Simulation summary

ordered Ta0.5Nb0.5Ir (P4/mmm) was studied in optB88-vdW, where its volume equals 16 Å³ per atom. Within DFT-LDA, TaTiGe2Si2 (C2) is found to have an electronic DOS in a window of about ±0.2 eV centered on the Fermi energy of 0.290 states/eV per atom. B2 TiPt (Pm-3m) was studied in GGA-PBE, where its ρ equals 12.59 g/cm3, its average nearest-neighbor distance equals 2.751 angstrom, its unit-cell parameter a equals 3.176 angstrom and its mean distance d_avg of the 8 nearest atoms from the Pt site equals 2.751 angstrom. Measurements on it find a = 3.192 Å (B2). Within PBE+U, Na2V9O19 (C2/m) is found to have a magnetic moment of 0.3 μB per atom. Zr2Rb2O5 (P4/mmm) was studied in SevenNet-0 (machine-learned potential), where its volume equals 17 Å³ per atom. Within HSE, Sn2PbBaO6 (I4mm) is found to have a computed electronic band gap of 2.7 eV. Within GGA-PBE, rock-salt GeC (Fm-3m) is found to have a bulk modulus of 163 GPa. Within HSE03, ordered Ga0.5Al0.5N (Pmn21) is found to have a computed direct gap Eg,dir of 3.640 eV. Within DFT-LDA, Sn2Hg (Fm-3m) is found to have an elastic constant C11 of 69.06 GPa, an elastic constant C12 of 54.43 GPa and an elastic constant C44 of -7.16 GPa. Within GGA-PBEsol, Sc2O3 (R3m) is found to have a volume of 12 Å³ per atom. When Sc2O3 (Ia-3) is measured, the volume is 11.92 Å³/atom (diffraction). BiBaLi (P-62m) (uniaxial [0001] strain of +2%, laterally clamped) was studied in GGA-PBE, where its frequency of the lowest Γ-point optical mode (negative values denote imaginary frequencies) equals 39.51 cm⁻¹. Within GGA-PBE, hcp Hf (P63/mmc) (remark: without LO-TO splitting) is found to have a maximum zone-center phonon frequency (no LO-TO splitting) of 97 cm⁻¹. InCu2BiO4 (P2/m) was studied in MACE-MPA-0 (machine-learned potential), where its formation energy per atom equals -1.1 eV atom⁻¹. Within GW (G₀W₀@PBE), CdPbSe2 (P3m1) is found to have a computed direct gap Eg,dir of 2.081 eV. SnTiS4 (P3m1) was studied in GGA-PBE, where its computed electronic band gap equals 0.5 eV. ordered W0.5Mo0.5Se0.75Te1.25 (Pm) was studied in rev-vdW-DF2, where its electronic DOS in a window of about ±0.4 eV centered on the Fermi energy equals 0.304 states/eV per atom. Within PBE+D3(BJ), ordered SnSe0.25Te1.75 (Pm) is found to have a mean distance d_avg of the 8 nearest atoms from the Sn site of 3.263 angstrom. Within GGA-PBE, ZrSi5C3Ge3 (P3m1) is found to have a computed electronic band gap of 0.0 eV. Within GGA-PBEsol, Mn2PtGa (Pmmm) (+2% uniaxial strain along [010]) is found to have a first-shell Mn bond distance (max.) of 2.733 angstrom and a mean strain normal to the load axis of -0.668 %. Within GGA-PBE, ordered Sr3Si0.5Ge0.5O (Imm2) is found to have a formation energy per atom of -1.4 eV atom⁻¹. A 2D form of ordered In0.5Ga0.5Te was studied in PBE0@PBE, where its computed direct gap Eg,dir equals 2.747 eV. Within MACE-MPA-0+D3(BJ) (machine-learned potential), Al6Se5S (Cm) (remark: without LO-TO splitting) is found to have a maximum zone-center phonon frequency (no LO-TO splitting) of 435 cm⁻¹. Within HSE, perovskite ZrBaS3 is found to have a computed electronic band gap of 1.6 eV. When it is measured, the band gap is 1.92 eV (single crystal, 295 K, band-to-band photoluminescence). Si2CO6 (C2) (at 2.5 GPa) was studied in GGA-PBE, where its computed direct gap Eg,dir equals 6.619 eV.